Simulation summary

Task: estimate the LDA result for a (111) slab of fluorite-type CoSi₂ (space group Fm3̄m, No. 225) (t_film = 12.3 Å) (remark: doubtful: it includes the strain energy of another functional's geometry).
Answer: surface formation energy 1.8 J/m²

Q: What does LDA give for VSnS₄ (space group C2/m, No. 12)?
A: The DOS near EF (about ±0.2 eV) is 0.500 states/eV per atom, the spin polarisation of the electronic states near the Fermi level is 49.81 % and the largest local magnetic moment (spin contribution) is 0.856 μB.

Task: estimate the MACE-MPA-0+D3(BJ) (machine-learned potential) result for a sheet of GeP (space group C2/m) (1 layer).
Answer: energy of cleavage 0.6 J/m²

As measured, undoped Bi2Se2Te (alloy, R-3m) has a band gap of 0.25 eV (ARPES at 10-80 K).
Q: What does r²SCAN give for germanium on the bismuth site in skippenite (Bi₂Se₂Te) (space group R3̄m, No. 166) (substitution level 1/14)?
A: The theoretical maximum bandgap in the neighbourhood of the Fermi energy is 0.781 eV and the theoretical energy gap between occupied and unoccupied states is 0.000 eV.

Task: estimate the MACE-MPA-0+D3(BJ) (machine-learned potential) result for Li substituting for Cd in MgCdCl4 (space group C2/m) (1 in 6).
Answer: substitutional energy -0.9 eV

Task: estimate the GGA-PBEsol result for the (11-20) surface of BaSi2 (space group P6/mmm) (10.2 Å film).
Answer: surface formation energy 0.5 J/m²

Q: What does GGA-PBE give for a (0001) slab of 2H-Ag (t_film = 9.6 Å)?
A: The DOS near EF (about ±0.2 eV) is 0.308 states/eV per atom.

In the lab, PbS0.5Se0.5 (alloy, Fm-3m) shows a band gap of 0.33 eV (300 K).
Task: estimate the GGA-PBEsol result for ordered PbS₀.₅Se₀.₅ (space group P4/mmm, No. 123) (remark: doubtful: the gap is so narrow that the bands may be crossed or inverted).
Answer: theoretical band gap Eg 0.1 eV

Q: What does GGA-PBEsol give for a (112̄0) slab of Al₂BAs₃ (space group P3m1, No. 156) (t_film = 7.7 Å)?
A: The CBM depth below vacuum is 4.4 eV.

Task: estimate the GGA-PBEsol result for a (112̄0) slab of WMoC (space group P3m1, No. 156) (t_film = 7.6 Å).
Answer: average distance from each atom to its closest neighbor 2.060 Å, extent of the slab's atomic coordinates along the surface normal 6.210 Å and minimum nearest-neighbour distance 2.022 Å

Q: What does LDA give for chlorine on the selenium site (4-fold site) in CsAg₄Se₃ (space group P4/mmm, No. 123) (substitution level 1/12)?
A: The cell length a is 4.279 Å, the lattice parameter c is 10.23 Å, the mean distance between the dopant and its 4 nearest neighbours is 2.857 Å and the relative change in volume per atom is 0.838 %.

Q: What does rev-vdW-DF2 give for BiSbSeS₂ (space group R3m, No. 160)?
A: The harmonic average of the effective mass of holes over crystal directions is 0.354 mₑ and the energy of mixing ΔE_mix (reference states: BiSbS₃ and BiSbSe₃, both in space group R3m) is -11.25 meV per atom.

Experiment gives SnO (P4/nmm) an electron affinity of 3.8 eV (printed film about 4 nm thick, UPS).
Q: What does PBE+D3(BJ) give for an atomically thin sheet of alpha-SnO (space group P4/nmm, No. 129) (3L)?
A: The CBM depth below vacuum is 3.8 eV.

Q: What does r2SCAN+SOC give for antimony on the silicon site (next to 1 Mo, 5 Pt and 2 Si) in MoPt₂Si₃ (space group Pmc2₁, No. 26) (substitution level 1/12)?
A: The DOS near EF (about ±0.4 eV) is 0.223 states/eV per atom.

Q: What does r2SCAN+rVV10 give for Mo₃ReS₈ (space group Imm2, No. 44)?
A: The DOS near EF (about ±0.4 eV) is 0.228 states/eV per atom.

In experiments on MgCr2O4 (Fd-3m), the band gap is 3.47 eV (nanostructure, UV-vis absorbance).
Task: estimate the GGA-PBEsol result for fluorine on the oxygen site in MgCr₂O₄ (space group I4₁/amd, No. 141) (substitution level 1/16).
Answer: theoretical maximum bandgap in the neighbourhood of the Fermi energy 0.815 eV and theoretical energy gap between occupied and unoccupied states 0.000 eV

Measurements on Mg0.25Zn0.75O (alloy, P63mc) find a band gap of 3.83 eV (film, optical absorption).
Task: estimate the WC result for ordered Mg₀.₂₅Zn₀.₇₅O (space group P3m1, No. 156).
Answer: theoretical maximum bandgap in the neighbourhood of the Fermi energy 1.108 eV and theoretical energy gap between occupied and unoccupied states 1.108 eV

Task: estimate the r2SCAN+SOC result for a (010) slab of TiMo (space group Cmmm, No. 65) (t_film = 7.0 Å).
Answer: theoretical band gap Eg 0.0 eV

Task: estimate the optB88-vdW result for a (001) film of GeO2 (about 9 Å thick).
Answer: CBM depth below vacuum 6.2 eV

Task: estimate the PBE+D3(BJ) result for a (110) slab of NaAgO (space group F4̄3m, No. 216) (t_film = 6.0 Å).
Answer: CBM depth below vacuum 3.5 eV

Task: estimate the GGA-PBE result for a (110) slab of Si (space group Ia3̄, No. 206) (film thickness: 9.4 Å, termination: H).
Answer: VBM depth below vacuum 4.5 eV

Q: What does GGA-PBEsol give for the (11-20) surface of RuCoAl4 (space group R-3m) (4.1 Å film)?
A: The DOS near EF (about ±0.2 eV) is 0.591 states/eV per atom.

Task: estimate the LDA (VWN) result for orthorhombic FeTe₂.
Answer: DOS near EF (about ±0.4 eV) 0.304 states/eV per atom

Q: What does mBJ give for LuInAl2O6 (space group R3)?
A: The harmonic average of the effective mass of holes over crystal directions is 2.843 mₑ.